Calculated properties

We ran PET-MAD-S 1.6 (machine-learned potential) on Hg1 Mg1 S2 [P3m1, trigonal] (remark: doubtful) and found that its mean κ_lat (T = 300 K) is 3.275 W/(m K), its lattice thermal conductivity perpendicular to the c axis at 300 K is 4.143 W/(m K), its lattice thermal conductivity parallel to c (300 K) is 1.538 W/(m K) and its Tr(κ_L)/3 at 300 K with zero isotopic mass variance is 3.335 W/(m K).

We ran PET-OMat-S+D3(BJ) (machine-learned potential) on Al1 Ga1 O3 [R3m, rhombohedral] (biaxial ε_∥ = +0.5%, (0001) plane) and found that its mean κ_lat (T = 300 K) is 7.258 W/(m K), its lattice thermal conductivity perpendicular to the c axis at 300 K is 9.037 W/(m K), its lattice thermal conductivity parallel to c (300 K) is 3.700 W/(m K) and its Tr(κ_L)/3 at 300 K with zero isotopic mass variance is 7.282 W/(m K).

We ran PET-OMAD-S+D3(BJ) (machine-learned potential) on wurtzite ZnO [P63mc] (-2% uniaxial strain along [0001]) and found that its mean κ_lat (T = 300 K) is 39.86 W/(m K), its lattice thermal conductivity perpendicular to the c axis at 300 K is 37.76 W/(m K), its lattice thermal conductivity parallel to c (300 K) is 44.07 W/(m K) and its Tr(κ_L)/3 at 300 K with zero isotopic mass variance is 44.24 W/(m K). In experiments on unstrained ZnO (P63mc), the thermal conductivity is 54 W/(m K) (single crystal, along c, 300 K). In experiments on unstrained ZnO (hexagonal, P63mc), the thermal conductivity is 54 W/(m K) (300 K, mean over crystal axes). In experiments on unstrained ZnO (wurtzite, P63mc), the thermal conductivity is 60 W/(m K) (in the basal plane).

We ran PET-OMat-S+D3(BJ) (machine-learned potential) on wurtzite magnesium selenide [P63mc, hexagonal] (biaxial ε_∥ = +1%, (0001) plane) and found that its mean κ_lat (T = 300 K) is 17.48 W/(m K), its lattice thermal conductivity perpendicular to the c axis at 300 K is 16.50 W/(m K), its lattice thermal conductivity parallel to c (300 K) is 19.42 W/(m K) and its Tr(κ_L)/3 at 300 K with zero isotopic mass variance is 18.70 W/(m K).

When Nowotny–Juza lithium zinc phosphide (uniaxial [001] strain of -0.5%) is calculated with PET-MAD-S 1.6 (machine-learned potential), the mean κ_lat (T = 300 K) is 9.925 W/(m K), the lattice thermal conductivity perpendicular to the c axis at 300 K is 10.07 W/(m K), the lattice thermal conductivity parallel to c (300 K) is 9.633 W/(m K) and the Tr(κ_L)/3 at 300 K with zero isotopic mass variance is 10.20 W/(m K).

We ran PET-OMat-S (machine-learned potential) on Hg1 O2 Sr1 [R-3m, rhombohedral] and found that its mean κ_lat (T = 300 K) is 8.421 W/(m K), its lattice thermal conductivity perpendicular to the c axis at 300 K is 6.653 W/(m K), its lattice thermal conductivity parallel to c (300 K) is 11.96 W/(m K) and its Tr(κ_L)/3 at 300 K with zero isotopic mass variance is 8.478 W/(m K).

When Li2O (lithia) [Fm-3m, cubic] is calculated with DFT-PBEsol, the mean κ_lat (T = 300 K) is 21.22 W/(m K) and the Tr(κ_L)/3 at 300 K with zero isotopic mass variance is 21.93 W/(m K).

We ran PET-OMAD-S (machine-learned potential) on Lu1 Rb1 S2 [R-3m, rhombohedral] and found that its mean κ_lat (T = 300 K) is 2.914 W/(m K), its lattice thermal conductivity perpendicular to the c axis at 300 K is 3.140 W/(m K), its lattice thermal conductivity parallel to c (300 K) is 2.461 W/(m K) and its Tr(κ_L)/3 at 300 K with zero isotopic mass variance is 2.927 W/(m K).

We ran PET-OMat-S (machine-learned potential) on B6P (boron subphosphide) [R-3m, rhombohedral] and found that its mean κ_lat (T = 300 K) is 181.4 W/(m K), its lattice thermal conductivity perpendicular to the c axis at 300 K is 189.4 W/(m K), its lattice thermal conductivity parallel to c (300 K) is 165.5 W/(m K) and its Tr(κ_L)/3 at 300 K with zero isotopic mass variance is 204.8 W/(m K). In experiments on it, the thermal conductivity is 0.38 W/(cm K) (rhombohedral) and the thermal conductivity is 0.38 W/(cm K), or 38 W/(m K) (polycrystal, 298 K, impure oligocrystalline sample).

We ran DFT-PBEsol on AlAs (aluminum arsenide) (under 1 GPa) and found that its mean κ_lat (T = 300 K) is 74.33 W/(m K) and its Tr(κ_L)/3 at 300 K with zero isotopic mass variance is 74.33 W/(m K). In the lab, AlAs (F-43m) at ambient pressure shows a thermal conductivity of 84 W/(m K) (bulk, approximate value).

When ZnSe (zinc(II) selenide) (biaxial ε_∥ = -1%, (111) plane) is calculated with PET-OMat-S (machine-learned potential), the mean κ_lat (T = 300 K) is 16.84 W/(m K), the lattice thermal conductivity perpendicular to the c axis at 300 K is 16.70 W/(m K), the lattice thermal conductivity parallel to c (300 K) is 17.12 W/(m K) and the Tr(κ_L)/3 at 300 K with zero isotopic mass variance is 17.71 W/(m K). In the lab, unstrained ZnSe (F-43m) shows a thermal conductivity of 18 W/(m K) (300 K, CVD material) and a thermal conductivity of 18 W/(m K) (polycrystal, CVD). In the lab, unstrained ZnSe (cubic, F-43m) shows a thermal conductivity of 18 W/(m K) (single crystal).

We ran PET-OMAD-S+D3(BJ) (machine-learned potential) on wurtzite zinc telluride [P63mc, hexagonal] (uniaxial [0001] strain of +2.4%) and found that its mean κ_lat (T = 300 K) is 18.12 W/(m K), its lattice thermal conductivity perpendicular to the c axis at 300 K is 17.66 W/(m K), its lattice thermal conductivity parallel to c (300 K) is 19.04 W/(m K) and its Tr(κ_L)/3 at 300 K with zero isotopic mass variance is 18.88 W/(m K). Experimentally, unstrained ZnTe (F-43m) has a thermal conductivity of 0.18 W/(cm K) (300 K, lattice part) and a thermal conductivity of 18 W/(m K) (300 K).

When LiZnN [F-43m] (+3% biaxial strain in the (111) plane) is calculated with PET-OMAD-S+D3(BJ) (machine-learned potential), the mean κ_lat (T = 300 K) is 12.66 W/(m K), the lattice thermal conductivity perpendicular to the c axis at 300 K is 12.34 W/(m K), the lattice thermal conductivity parallel to c (300 K) is 13.30 W/(m K) and the Tr(κ_L)/3 at 300 K with zero isotopic mass variance is 14.17 W/(m K).

We ran PET-MAD-S 1.6 (machine-learned potential) on Mg3 S2 Se1 [I-4m2, tetragonal] and found that its mean κ_lat (T = 300 K) is 18.42 W/(m K), its lattice thermal conductivity perpendicular to the c axis at 300 K is 21.20 W/(m K) and its Tr(κ_L)/3 at 300 K with zero isotopic mass variance is 19.59 W/(m K).

When 2H delafossite copper indium oxide (under 4 GPa) is calculated with PET-MAD-S 1.6+D3(BJ) (machine-learned potential), the mean κ_lat (T = 300 K) is 14.79 W/(m K), the lattice thermal conductivity perpendicular to the c axis at 300 K is 13.93 W/(m K), the lattice thermal conductivity parallel to c (300 K) is 16.52 W/(m K) and the Tr(κ_L)/3 at 300 K with zero isotopic mass variance is 14.94 W/(m K).

We ran PET-OMat-S (machine-learned potential) on Li2ZrN2 (lithium zirconium nitride) [P-3m1, trigonal] (uniaxial [11-20] strain of -1%) and found that its mean κ_lat (T = 300 K) is 10.89 W/(m K), its lattice thermal conductivity perpendicular to the c axis at 300 K is 13.46 W/(m K), its lattice thermal conductivity parallel to c (300 K) is 5.767 W/(m K) and its Tr(κ_L)/3 at 300 K with zero isotopic mass variance is 11.16 W/(m K).

We ran PET-OMat-S (machine-learned potential) on rock-salt magnesium sulphide [Fm-3m, cubic] (biaxial ε_∥ = +1%, (001) plane) and found that its mean κ_lat (T = 300 K) is 12.77 W/(m K), its lattice thermal conductivity perpendicular to the c axis at 300 K is 12.07 W/(m K), its lattice thermal conductivity parallel to c (300 K) is 14.17 W/(m K) and its Tr(κ_L)/3 at 300 K with zero isotopic mass variance is 13.24 W/(m K).

We ran PET-MAD-S 1.6 (machine-learned potential) on AlN (aluminum nitride) (uniaxial [1-100] strain of +1.5%) and found that its mean κ_lat (T = 300 K) is 261.6 W/(m K), its lattice thermal conductivity perpendicular to the c axis at 300 K is 262.9 W/(m K), its lattice thermal conductivity parallel to c (300 K) is 259.0 W/(m K) and its Tr(κ_L)/3 at 300 K with zero isotopic mass variance is 261.9 W/(m K). In the lab, AlN (P63mc) shows a thermal conductivity of 2.5 W/(cm K) (single crystal, 300 K, grown by sublimation). In the lab, unstrained AlN (P63mc) shows a thermal conductivity of 260 W/(m K) (substrate ceramic). In the lab, unstrained AlN (wurtzite, P63mc) shows a thermal conductivity of 260 W/(m K).

When Al1 As2 Ga1 [P3m1, trigonal] is calculated with PET-OMat-S+D3(BJ) (machine-learned potential), the mean κ_lat (T = 300 K) is 35.41 W/(m K), the lattice thermal conductivity perpendicular to the c axis at 300 K is 38.00 W/(m K), the lattice thermal conductivity parallel to c (300 K) is 30.23 W/(m K) and the Tr(κ_L)/3 at 300 K with zero isotopic mass variance is 35.91 W/(m K). As measured, Al0.5Ga0.5As (alloy, F-43m) has a thermal conductivity of 11 W/(m K) (alloy).

We ran PET-OMAD-S+D3(BJ) (machine-learned potential) on marcasite iron(II) disulfide and found that its mean κ_lat (T = 300 K) is 73.31 W/(m K) and its Tr(κ_L)/3 at 300 K with zero isotopic mass variance is 78.50 W/(m K). As measured, FeS2 (pyrite, Pa-3) has a thermal conductivity of 37.9 W/(m K) (273 K).

When S1 Te2 Zn3 [I-4m2, tetragonal] is calculated with PET-MAD-S 1.6+D3(BJ) (machine-learned potential) (remark: doubtful), the mean κ_lat (T = 300 K) is 13.55 W/(m K), the lattice thermal conductivity perpendicular to the c axis at 300 K is 14.87 W/(m K) and the Tr(κ_L)/3 at 300 K with zero isotopic mass variance is 14.17 W/(m K).

We ran PET-OMAD-S+D3(BJ) (machine-learned potential) on Cd1 Mg1 S2 [P3m1, trigonal] and found that its mean κ_lat (T = 300 K) is 9.233 W/(m K), its lattice thermal conductivity perpendicular to the c axis at 300 K is 10.08 W/(m K), its lattice thermal conductivity parallel to c (300 K) is 7.535 W/(m K) and its Tr(κ_L)/3 at 300 K with zero isotopic mass variance is 9.502 W/(m K).

When MgTe [F-43m] is calculated with PET-MAD-S 1.6 (machine-learned potential), the mean κ_lat (T = 300 K) is 17.04 W/(m K) and the Tr(κ_L)/3 at 300 K with zero isotopic mass variance is 17.91 W/(m K).

We ran PET-OMAD-S (machine-learned potential) on zinc-blende beryllium sulphide [F-43m, cubic] (under 12 GPa) and found that its mean κ_lat (T = 300 K) is 343.6 W/(m K) and its Tr(κ_L)/3 at 300 K with zero isotopic mass variance is 399.0 W/(m K).

When cubic boron arsenide is calculated with PET-OMat-S (machine-learned potential), the mean κ_lat (T = 300 K) is 1023 W/(m K) and the Tr(κ_L)/3 at 300 K with zero isotopic mass variance is 1156 W/(m K). When it is measured, the thermal conductivity is 1300 W/(m K) (cubic).

When antifluorite sodium selenide (biaxial ε_∥ = +1%, (111) plane) is calculated with PET-OMAD-S (machine-learned potential), the mean κ_lat (T = 300 K) is 3.087 W/(m K), the lattice thermal conductivity perpendicular to the c axis at 300 K is 3.015 W/(m K), the lattice thermal conductivity parallel to c (300 K) is 3.229 W/(m K) and the Tr(κ_L)/3 at 300 K with zero isotopic mass variance is 3.112 W/(m K).

We ran PET-MAD-S 1.6 (machine-learned potential) on As1 Ga1 In2 P2 [I-4m2, tetragonal] and found that its mean κ_lat (T = 300 K) is 21.82 W/(m K), its lattice thermal conductivity perpendicular to the c axis at 300 K is 24.80 W/(m K) and its Tr(κ_L)/3 at 300 K with zero isotopic mass variance is 22.01 W/(m K).

We ran PET-MAD-S 1.6 (machine-learned potential) on SrCa3S4 [Pm-3m] and found that its mean κ_lat (T = 300 K) is 11.04 W/(m K) and its Tr(κ_L)/3 at 300 K with zero isotopic mass variance is 11.30 W/(m K).

We ran DFT-PBEsol on zinc-blende ZnS [F-43m] and found that its mean κ_lat (T = 300 K) is 40.58 W/(m K) and its Tr(κ_L)/3 at 300 K with zero isotopic mass variance is 46.99 W/(m K). As measured, it has a thermal conductivity of 27 W/(m K) (300 K).

We ran PET-OMat-S+D3(BJ) (machine-learned potential) on ScAlN2 [P3m1] and found that its mean κ_lat (T = 300 K) is 69.04 W/(m K), its lattice thermal conductivity perpendicular to the c axis at 300 K is 73.54 W/(m K), its lattice thermal conductivity parallel to c (300 K) is 60.05 W/(m K) and its Tr(κ_L)/3 at 300 K with zero isotopic mass variance is 69.08 W/(m K).

We ran DFT-PBEsol on InP (indium(III) phosphide) and found that its mean κ_lat (T = 300 K) is 64.08 W/(m K) and its Tr(κ_L)/3 at 300 K with zero isotopic mass variance is 64.76 W/(m K). In the lab, InP (F-43m) shows a thermal conductivity of 0.68 W/(cm K) (300 K, n-type).

When LiMgAs [F-43m] (at 5 GPa) is calculated with PET-OMat-S (machine-learned potential), the mean κ_lat (T = 300 K) is 13.21 W/(m K) and the Tr(κ_L)/3 at 300 K with zero isotopic mass variance is 13.43 W/(m K).